First-principles data

Compound & Space group & measured & Method & Cell volume per atom [Å³/atom] \\
\hline
rhombohedral La$_3$Ni$_4$O$_{12}$ & R$\bar{3}$c & - & r2SCAN & 11.4 \\
rhombohedral Na$_3$S$_{16}$Sc$_8$Zr$_3$ & R3m & - & PBEsol & 19.5 \\
alpha-LiNbO$_6$W & - & volume 11.29 Å³/atom (diffraction) & r2SCAN & 11.3 \\
hexagonal As$_2$CsNi$_4$ & P6$_3$/mmc & - & r2SCAN & 17.9 \\